crystal & symmetry & system & functional & remark & result & lab value \\
\hline
monoclinic magnesium metasilicate (100) & C2/m & 15.5 Å film & MACE-MPA-0 (machine-learned potential) & - & specific surface energy 0.86 J m-2 & - \\
cubic GeNiSi (110) & F$\bar{4}$3m & 7.8 Å film & DFT-PBEsol & - & ⟨d$_{NN}$⟩ 2.354 Å; slab thickness d between the centres of the outermost atoms 6.074 Å; smallest interatomic separation 2.281 Å & - \\
Mo3WS8 & Imm2 & neutral S vacancy (site 4 of 4), 24-atom cell, from the pure elements & rev-vdW-DF2 & doubtful: it includes the strain energy of another functional's geometry & formation energy 3.39 eV & - \\
rhombohedral B$_{2}$Al$_{3}$P$_{4}$As & R3m & silicon atom occupying a phosphorus lattice site (SiP) (site 2 of 4), 1 in 16 & hybrid DFT (HSE06) & - & calculated maximum bandgap in the neighbourhood of the Fermi energy 0.870 eV; calculated energy gap between occupied and unoccupied states 0.000 eV & - \\
Hf2CSi & Pmn21 & - & RPBE & doubtful: it includes the strain energy of another functional's geometry & formation energy per atom -0.48 eV/atom & - \\
PtPd & - & (101) film, about 14 Å thick ({111} on the underlying cubic axes), with Ru for the outermost Pt & DFT-PBEsol & - & density of states N(E) averaged over approximately E$_{F}$ ± 0.2 eV 1.722 states/eV per atom; spin polarization ratio near the Fermi energy 2.19 %; maximum local spin moment 0.182 Bohr magnetons & - \\
orthorhombic Na$_{3}$LiAgCl$_{3}$Br$_{2}$ (100) & Imm2 & 7.9 Å film & DFT-PBEsol & - & ⟨d$_{NN}$⟩ 2.595 Å; slab thickness d between the centres of the outermost atoms 6.301 Å; smallest interatomic separation 2.334 Å & - \\
tetragonal Ag$_{6}$InSn & P4/mmm & - & DFT-PBEsol & - & density of states N(E) averaged over approximately E$_{F}$ ± 0.4 eV 0.323 states/eV per atom & - \\
monoclinic Ge$_{3}$Si$_{7}$ & Cm & antimony atom occupying a germanium lattice site (SbGe) (site 1 of 3), 1 in 9 & DFT (LDA) & doubtful: it includes the strain energy of another functional's geometry & energy of substitution 0.91 eV & - \\
trigonal PbSiN$_{2}$ & P3m1 & nanosheet, 2 layers & SCAN & - & calculated bandgap energy 0.00 eV & - \\
orthorhombic dipotassium monofluorophosphate & Pnma & neutral missing potassium atom (VK) (7-fold site), 28-atom cell & AM05 & - & total spin moment m$_{s}$ of the cell 1 Bohr magnetons; maximum local spin moment 0.110 Bohr magnetons & - \\
tetragonal barium tetrafluorostannate & P4/nmm & nanosheet, 1 layer & PBE0@PBE & - & ionization potential (IP) 6.76 eV & - \\
zinc-blende GaAs & F-43m & (110) surface, 8.1 Å film & DFT-PBE & - & ionization potential (IP) 4.98 eV & ionisation energy 5.4 eV (single crystal, (110) face, cleaved surface, photoelectric yield spectra) \\
SiGe3N4O2 & P1 & - & SevenNet-0+D3(BJ) (machine-learned potential) & - & formation energy per atom -0.92 eV/atom & - \\
trigonal TaSiC$_{2}$ & P3m1 & nitrogen atom occupying a carbon lattice site (NC) (site 3 of 6), 1 in 18 & PET-OMAD-S (machine-learned potential) & - & energy of substitution -2.05 eV & - \\
InGaN2 & P3m1 & - & HSE06@PBE & - & calculated smallest direct gap 1.357 eV & In0.5Ga0.5N (alloy, wurtzite, P63mc): band gap 1.75 eV (film, 295 K, optical absorption) \\
monoclinic SnSi$_{3}$CGe$_{3}$ & Pm & arsenic atom occupying a germanium lattice site (AsGe) (next to 2 Si and 2 Sn), 8.33% As & DFT-PBEsol & - & a-axis lattice constant 6.571 Å; lattice constant b 3.794 Å; cell length c 6.685 Å; avg. dopant–NN distance (4 neighbors) 2.486 Å; relative variation of the volume per atom 0.348 % & - \\
monoclinic Ca$_{2}$Si$_{2}$AsP$_{2}$Br$_{3}$ & Cm & - & PBE0 & doubtful: it includes the strain energy of another functional's geometry & energy relative to the composition-weighted average of Ca$_{2}$Si$_{2}$As$_{3}$Br$_{3}$ and Ca$_{2}$Si$_{2}$P$_{3}$Br$_{3}$ in their Cm forms -1.398 meV per atom & - \\
cubic gadolinium mononitride (001) & Fm$\bar{3}$m & 5.0 Å film & DFT-PBE & - & specific surface energy 0.80 J m-2 & - \\
α-germanium (001) & - & 7.2 Å film, hydrogen-capped & PET-OMAD-S (machine-learned potential) & - & surface energy referenced to the bulk and molecular H$_{2}$ 0.540 J m-2 & - \\
CsCl-type FeCo (110) & - & 5.9 Å film & DFT-PBEsol & - & specific surface energy 2.65 J m-2 & - \\
vacancy-ordered double perovskite cesium tin(IV) chloride (111) & - & 6.2 Å film & HSE06@PBE & - & calculated bandgap energy 4.21 eV & bulk Cs2SnCl6 (Fm-3m): optical gap 4.53 eV (powder, diffuse reflectance) \\
D03 triiron aluminide & - & - & WC & doubtful: the average over energy may be far from the value at the Fermi level itself, and can even change the other way & density of states N(E) averaged over approximately E$_{F}$ ± 0.4 eV 1.063 states/eV per atom; spin polarization ratio near the Fermi energy -15.12 % & - \\
trigonal InGaPSb (11$\bar{2}$0) & P3m1 & 4.2 Å film & DFT-PBEsol & - & ionization potential (IP) 5.27 eV & - \\